Calculated properties

- Al32AsP31 [Pm]: DFT (r2SCAN) net spin moment 0.0 μB per atom
- Y2GaAlS6 [R3m]: HSE06+D3 calculated minimum direct band gap 2.10 eV, calculated band-gap energy (incl. SOC) 2.06 eV, density 3.49 g/cc, formation energy with respect to competing phases 129 meV per atom
- LiH2AsO4 [C2/c]: r2SCAN+D4 volume per atom 8 Å3/atom; vs experimental value: LiH2AsO4 (Pna21): volume 11.31 Å³/atom (diffraction)
- CrVO4-type InPO4: hybrid DFT (HSE06) HSE06 conduction-band complexity factor 1, m_e* (HSE06, lightest direction) 0.39 mₑ, HSE06 conduction-band effective mass in the heavy-mass direction 0.41 mₑ, assured N_v*K* for electrons (HSE06) 1, assured HSE06 electron DOS effective mass 0.39 mₑ, smallest vertical energy difference, up to 5 eV, between the electron band and the next band near the conduction band edge in HSE06 3.57 eV
- Pb2RhTaO6 [Fm-3m], (210) surface: DFT (r2SCAN) E_surf 1.2 J/m2
- W7Re2B4C7 [P3m1]: DFT (r2SCAN) volume per atom 10 Å3/atom
- ordered RhIn0.5Ga0.5 [Fm-3m], (110) surface plane: DFT (r2SCAN) WF 4.8 eV
- Mg7Zn8AlOF31 [Cm]: r2SCAN+rVV10 shear modulus 44 GPa, elastic modulus 118 GPa